DFT results

Q: What does r2SCAN+D3(BJ) give for ZrTiTe4 (P2/m) (+2.4% biaxial strain in the (100) plane, other dimensions held) (remark: without LO-TO splitting)?
A: The highest Γ-point phonon frequency is 235 cm⁻¹.

Task: estimate the DFT (PBEsol) result for Nb2AlC2 (Immm) (remark: without LO-TO splitting).
Answer: highest Γ-point phonon frequency 635 cm⁻¹

Q: What does DFT-LDA give for Ge2STe (R3m) (at a pressure of 6 GPa) (remark: without LO-TO splitting)?
A: The highest Γ-point phonon frequency is 204 cm⁻¹.

In the lab, unstrained NbS2 (3-layer polytype, R3m) shows a highest zone-centre phonon of 450 cm⁻¹ (Raman spectroscopy).
Task: estimate the rVV10 result for NbS2 (R-3m) ((0001) plane strained biaxially by -0.5%) (remark: without LO-TO splitting).
Answer: highest Γ-point phonon frequency 380 cm⁻¹

Q: What does DFT (PBEsol) give for BaSrAsI (R3m) (-0.8% biaxial strain in the (11-20) plane) (remark: without LO-TO splitting)?
A: The highest Γ-point phonon frequency is 148 cm⁻¹.

Q: What does DFT (PBEsol) give for BiSr2LiO (P4/mmm) (remark: doubtful: two programs disagree under PBEsol; without LO-TO splitting)?
A: The highest Γ-point phonon frequency is 273 cm⁻¹.

Q: What does SevenNet-0 (machine-learned potential) give for InSc3Sr2O8 (Cm) ((100) plane strained biaxially by +2.25%) (remark: without LO-TO splitting)?
A: The highest Γ-point phonon frequency is 606 cm⁻¹.

Q: What does HSE12 give for ZrCu2Hg (Fm-3m) (remark: without LO-TO splitting)?
A: The highest Γ-point phonon frequency is 204 cm⁻¹.

Measurements on unstrained MgSiN2 (wurtzite-derived orthorhombic, Pna21) find a highest zone-centre phonon of 1026 cm⁻¹ (powder, Raman).
Task: estimate the r2SCAN meta-GGA result for orthorhombic MgSiN2 (Pna21) (+2.4% uniaxial strain along [100], other dimensions held) (remark: without LO-TO splitting).
Answer: highest Γ-point phonon frequency 955 cm⁻¹

Q: What does DFT (PBEsol) give for Zn5SSe4 (R3m) (+2.4% (11-20) biaxial strain, out-of-plane dimension fixed) (remark: without LO-TO splitting)?
A: The highest Γ-point phonon frequency is 294 cm⁻¹.

Q: What does PET-MAD-S 1.6 (machine-learned potential) give for AlGa3N3As (Pm) (fixed In3AlN3As cell) (remark: without LO-TO splitting)?
A: The highest Γ-point phonon frequency is 633 cm⁻¹.

Experimentally, Ti2MgO5 (Cmcm) has a highest zone-centre phonon of 784 cm⁻¹ (at room temperature, by Raman spectroscopy, on a powder).
Q: What does r2SCAN meta-GGA give for Ti2MgO5 (Cmcm) (remark: without LO-TO splitting)?
A: The highest Γ-point phonon frequency is 984 cm⁻¹.

Q: What does PET-OMat-S (machine-learned potential) give for Nb3W2Mo (P2/m) (+2.25% uniaxial strain along [001]) (remark: without LO-TO splitting)?
A: The highest Γ-point phonon frequency is 230 cm⁻¹.

Q: What does PET-OMat-S (machine-learned potential) give for V3TaCN3 (P4mm) (remark: without LO-TO splitting)?
A: The highest Γ-point phonon frequency is 657 cm⁻¹.

Q: What does vdW-DF-C09 give for HfZrSnSe6 (P312) (remark: without LO-TO splitting)?
A: The highest Γ-point phonon frequency is 235 cm⁻¹.

Q: What does HSE06 hybrid DFT give for BaCa4Cd (P4/mmm) (remark: without LO-TO splitting)?
A: The highest Γ-point phonon frequency is 163 cm⁻¹.

Task: estimate the HSE06 hybrid DFT result for Z phase (CrTaN) (+1% (100) biaxial strain, out-of-plane dimension fixed) (remark: without LO-TO splitting).
Answer: highest Γ-point phonon frequency 593 cm⁻¹

Q: What does PET-MAD-S 1.6 (machine-learned potential) give for Zn4ScCa (Pmmm) (+2% (001) biaxial strain, out-of-plane dimension fixed) (remark: without LO-TO splitting)?
A: The highest Γ-point phonon frequency is 210 cm⁻¹.

Task: estimate the rev-vdW-DF2 result for AlTe (R-3m) (remark: without LO-TO splitting).
Answer: highest Γ-point phonon frequency 431 cm⁻¹

Q: What does r2SCAN meta-GGA give for MgSnTeO6 (P312) (remark: without LO-TO splitting)?
A: The highest Γ-point phonon frequency is 680 cm⁻¹.

Q: What does DFT (PBEsol) give for TlKO2 (R3m) (remark: without LO-TO splitting)?
A: The highest Γ-point phonon frequency is 418 cm⁻¹.

Task: estimate the rev-vdW-DF2 result for PNO (Cc) (remark: without LO-TO splitting).
Answer: highest Γ-point phonon frequency 1234 cm⁻¹

Task: estimate the HSE03 result for OsY (P63/mmc) (remark: without LO-TO splitting).
Answer: highest Γ-point phonon frequency 274 cm⁻¹

Q: What does rVV10 give for WTaSe3Te (P3m1) ((0001) plane strained biaxially by +3%) (remark: without LO-TO splitting)?
A: The highest Γ-point phonon frequency is 260 cm⁻¹.